Simulation summary

r2SCAN+U gives BaCoRuO5 in P-1 a calculated least direct gap of 0.84 eV. r2SCAN+rVV10 predicts that HfSnTe3 in Pnma has a calculated least direct gap of 0.50 eV and a calculated band gap with spin-orbit coupling of 0.26 eV. r2SCAN+U gives calcite-type cobalt(II) carbonate a calculated least direct gap of 3.48 eV. HSE06 predicts that Rb3LaCe2Te6 in C2/m has a calculated least direct gap of 2.64 eV. HSE06 gives Fr2Pd3S4 in Fmmm a calculated least direct gap of 2.49 eV, a calculated band gap with spin-orbit coupling of 2.35 eV and a calculated least direct gap with spin-orbit coupling of 2.49 eV. GW (G0W0 from r2SCAN) predicts that CdSnAsP in Cc has a calculated least direct gap of 0.64 eV, a quasiparticle weight at valence top of 0.73, a quasiparticle weight at conduction bottom of 0.75, a calculated band gap with spin-orbit coupling of 0.61 eV and a calculated least direct gap with spin-orbit coupling of 0.61 eV. HSE06 gives C11H12Br2N2Pd in P-1 a calculated least direct gap of 2.39 eV and a calculated band gap with spin-orbit coupling of 2.32 eV. HSE06 gives KBa2Ni2F9 in R3m a calculated least direct gap of 6.40 eV. GW (G0W0 from r2SCAN) predicts that CaGa2P2 in P63/mmc has a calculated least direct gap of 1.68 eV, a quasiparticle weight at valence top of 0.78, a quasiparticle weight at conduction bottom of 0.79, a calculated band gap with spin-orbit coupling of 1.01 eV and a calculated least direct gap with spin-orbit coupling of 1.68 eV. HSE06 gives LiTbSe2 in R-3m (remark: 4f levels left out) a calculated least direct gap of 3.52 eV. HSE06 predicts that Na3Y3TeS8 in R-3m has a calculated least direct gap of 2.65 eV, a calculated band gap with spin-orbit coupling of 2.37 eV and a calculated least direct gap with spin-orbit coupling of 2.58 eV. GW (G0W0 from r2SCAN) predicts that ordered Ba0.5Sr1.5Ge in Pmc2_1 has a calculated least direct gap of 0.64 eV, a quasiparticle weight at valence top of 0.71, a quasiparticle weight at conduction bottom of 0.72, a calculated band gap with spin-orbit coupling of 0.64 eV and a calculated least direct gap with spin-orbit coupling of 0.64 eV. HSE06 gives BaCuTeF in P4/nmm a calculated least direct gap of 1.94 eV, a calculated band gap with spin-orbit coupling of 1.73 eV and a calculated least direct gap with spin-orbit coupling of 1.73 eV. As measured, it has a band gap of 2.3 eV (298 K, bulk sample) and a band gap of 2.3 eV (P4/nmm, 298 K, bulk). HSE06 predicts that ordered Cs0.75K0.25Br in Cmmm has a calculated least direct gap of 5.48 eV, a calculated band gap with spin-orbit coupling of 5.29 eV and a calculated least direct gap with spin-orbit coupling of 5.29 eV. HSE06 predicts that Zn3In2O6 in P21/m has a calculated least direct gap of 2.41 eV and a calculated band gap with spin-orbit coupling of 2.38 eV. Measurements on Zn3In2O6 (lamellar, wurtzite-type ZnO slabs interspersed with InO3 lamella, R-3m) find a band gap of 2.6 eV. HSE06 predicts that CsHgIrF6 in P312 has a calculated least direct gap of 2.31 eV, a calculated band gap with spin-orbit coupling of 1.77 eV and a calculated least direct gap with spin-orbit coupling of 1.91 eV. HSE06 predicts that CrTaS4 in P2/m has a calculated least direct gap of 0.22 eV. HSE06 predicts that Al2Ge2O7 in C2/m has a calculated least direct gap of 5.75 eV and a calculated band gap with spin-orbit coupling of 5.70 eV. HSE06 predicts that RbMnHP3O10 in C2/c has a calculated least direct gap of 2.63 eV. HSE06 predicts that C15H15F3O in P2_1 has a calculated least direct gap of 4.64 eV and a calculated band gap with spin-orbit coupling of 4.64 eV. HSE06 gives ordered K2.5Li0.5Bi in P6_3/mmc a calculated least direct gap of 0.56 eV, a calculated band gap with spin-orbit coupling of 0.07 eV and a calculated least direct gap with spin-orbit coupling of 0.07 eV. HSE06 predicts that BaSrSiSe4 in P2_1/m has a calculated least direct gap of 3.08 eV and a calculated band gap with spin-orbit coupling of 3.02 eV. HSE06 predicts that AgMgPO4 in P-1 has a calculated least direct gap of 3.67 eV and a calculated band gap with spin-orbit coupling of 3.57 eV. r2SCAN+rVV10 gives Li2AgAuI4 in I-42m a calculated least direct gap of 2.22 eV and a calculated band gap with spin-orbit coupling of 2.03 eV. HSE06 predicts that Sb2O3 in Fd-3m has a calculated least direct gap of 4.34 eV, a calculated band gap with spin-orbit coupling of 4.03 eV and a calculated least direct gap with spin-orbit coupling of 4.25 eV. When it is measured, the optical gap is 4.0 eV (roughly, for indirect transitions, at an unstated temperature, by optical measurements). When Sb2O3 (orthorhombic, Pccn) is measured, the optical gap is 3.3 eV. HSE06 predicts that TlYI4 in C2/m has a calculated least direct gap of 2.72 eV, a calculated band gap with spin-orbit coupling of 2.31 eV and a calculated least direct gap with spin-orbit coupling of 2.53 eV. r2SCAN gives Ag3PaF8 in I4/mmm a calculated least direct gap of 2.45 eV and a calculated band gap with spin-orbit coupling of 2.11 eV. HSE06 gives CoTeO4 in P21/c a calculated least direct gap of 2.01 eV and a calculated band gap with spin-orbit coupling of 2.01 eV. When CoTeO4 (P21/c) is measured, the band gap is 2.42 eV (dirutile-type monoclinic, optical absorption spectroscopy). HSE06 gives Cs2NaSbF6 in R-3m a calculated least direct gap of 5.37 eV, a calculated band gap with spin-orbit coupling of 5.08 eV and a calculated least direct gap with spin-orbit coupling of 5.12 eV. HSE06 predicts that TlPbMnCl6 in P1 has a calculated least direct gap of 1.73 eV and a calculated band gap with spin-orbit coupling of 1.73 eV. GW (G0W0 from r2SCAN) predicts that ZrCuSiAs-type LaMnAsO has a calculated least direct gap of 1.67 eV, a calculated band gap with spin-orbit coupling of 1.39 eV, a quasiparticle weight at valence top of 0.73 and a quasiparticle weight at conduction bottom of 0.70. In experiments on it, the band gap is 1.0 eV (approximate). r2SCAN+U gives Cs2VOF4·H2O in C2/c a calculated least direct gap of 2.36 eV.